DFT (PBEsol) predicts that Mg2CdZn3O6 in R3 (remark: without LO-TO splitting) has a top zone-centre optical mode of 579 cm^-1.
revPBE gives Ni3Si in Pm-3m an average vF of 1.658 10⁵ m/s.
DFT (PBEsol) predicts that LiTiRh2 in Fm-3m has a crystal density of 8.262 g/cc, an average nearest-neighbor distance ⟨dNN⟩ of 2.572 Å, an a of 5.939 Å and a ⟨d⟩ from the Rh site to its 8 NNs of 2.572 Å.
DFT (PBEsol) predicts that PtNiSi2 in Pmc21 (+2% biaxial strain parallel to (010), zero out-of-plane strain) has a computed bandgap energy of 0.00 eV.
SevenNet-l3i5 (machine-learned potential) predicts that VTaCSi in R3m has a heat of formation of -0.53 eV per atom.
rSCAN predicts that antifluorite dilithium telluride (uniaxial strain ∥ [001]: +2.25%) has a volume of 23.5 Å^3/atom. In experiments on unstrained Li2Te (Fm-3m), the volume is 22.93 Å³/atom (diffraction).
DFT (r2SCAN) predicts that tungsten mononitride in P63mc has a mean density of states in a window of roughly ±0.2 eV centred on EF of 0.653 states/eV per atom and an average vF of 4.170 10⁵ m/s.
DFT (PBE) gives ScPdC2 in P4/nmm a heat of formation of -0.12 eV per atom.
DFT (PBE) predicts that LuF3 in P-3c1 (+3.6% uniaxial strain along [0001]) has a computed Eg^dir of 8.139 eV.
DFT (r2SCAN) gives Pt2Co2SiGe3 in Pm a heat of formation of -0.40 eV per atom.
DFT (PBEsol) gives Zr3Nb3C4 in P3m1 a volume of 14.1 Å^3/atom.
LDA (VWN) predicts that K2Ca2Cl5Br in Cmmm has a me* of 0.43 m₀.
DFT (PBE) predicts that SnCdSTe in R3m has a crystal density of 6.043 g/cc, an average nearest-neighbor distance ⟨dNN⟩ of 2.897 Å, an a of 4.232 Å and a ⟨d⟩ from the Sn site to its 6 NNs of 3.065 Å.
PBE+D3(BJ) gives 1T-titanium(IV) selenide in P-3m1 (+1% biaxial strain parallel to (0001), zero out-of-plane strain) (remark: without LO-TO splitting) a top zone-centre optical mode of 305 cm^-1.
AM05 predicts that Ta3NiSi4 in Pm has a volume of 14.3 Å^3/atom.
DFT (PBEsol) predicts that a two-dimensional crystal of cupric bromide (remark: without LO-TO splitting) has a top zone-centre optical mode of 175 cm^-1.
DFT (PBEsol) gives Au3In4Sn2 in P-3m1 (under uniaxial strain of +2.25% in the [0001] direction, other dimensions fixed) a mean density of states in a window of roughly ±0.2 eV centred on EF of 0.371 states/eV per atom, a strain-induced change in total energy of 4.126 meV/atom and a uniaxial stress (tension positive) of 2.378 GPa.
DFT (PBE) predicts that a two-dimensional crystal of germanium(II) sulfide (strained -1% along both in-plane axes) has a lowest zone-centre optic mode frequency (negative when imaginary) of 84.02 cm^-1.
PET-OMAD-S (machine-learned potential) gives Ru2IrAg in Pmm2 (+1% biaxial strain parallel to (001), zero out-of-plane strain) a strain-induced change in total energy of 5.250 meV/atom and an average of the two in-plane principal stresses (tension taken as positive) of 5.745 GPa.
DFT (PBE) predicts that La2YLuO6 in P3m1 ((0001) in-plane biaxial strain of -0.75%) has a volume of 15.1 Å^3/atom.
WC gives Pt5InP in P4/mmm (+1% biaxial strain in the (110) plane, other dimensions held) a mean density of states in a window of roughly ±0.2 eV centred on EF of 0.208 states/eV per atom.
DFT (PBE) predicts that GeSi2N4 in Cc (remark: doubtful) has a hole effective mass (harmonic mean over directions) of 1.415 m₀.
Tersoff (force field) gives SiC in Amm2 (+3% biaxial strain in the (001) plane) (remark: doubtful: the result may have an error that comes from the set-up or the analysis; without LO-TO splitting) a top zone-centre optical mode of 1560 cm^-1. Measurements on unstrained SiC (3-layer polytype, F-43m) find a highest zone-centre phonon of 795 cm⁻¹ (Raman).
DFT (PBE) gives Al2AsSb in P-4m2 (-1% biaxial strain in the (001) plane) a volume of 26.5 Å^3/atom.
DFT (PBEsol) predicts that BaSc2Zr in P-6m2 has a heat of formation of 0.25 eV per atom.
optB88-vdW predicts that TiMoS4 in P-6m2 (2 GPa) has an electronic density of states at the Fermi level N(EF) of 0.284 states/eV per atom.
SevenNet-l3i5 (machine-learned potential) predicts that Na3AsS4 in P-421c has a c11 of 38.18 GPa, a c12 of 7.17 GPa, a c13 of 10.74 GPa, a c33 of 30.35 GPa and a c44 of -8.23 GPa.
MACE-MPA-0 (machine-learned potential) predicts that Sc2AgSn in F-43m has a heat of formation of -0.12 eV per atom.
PET-OMat-S (machine-learned potential) predicts that Ti2CN in R-3m has a volume of 9.9 Å^3/atom.
PW91 gives a sheet of Zr3Cl4F2 (+0.75% uniaxial strain in its plane, at right angles to a shortest lattice vector) a computed bandgap energy of 1.19 eV.
DFT (PBE) predicts that Mg2CdPb in F-43m (constrained to the Li2CdPb lattice) has a mean density of states in a window of roughly ±0.2 eV centred on EF of 0.368 states/eV per atom.
DFT (PBEsol) gives ordered Ga0.5Al0.5P in P3m1 a lowest zone-centre optic mode frequency (negative when imaginary) of 67.93 cm^-1, an average ε∞ of 9.420 and a static refractive index n(0) averaged over directions of 3.069.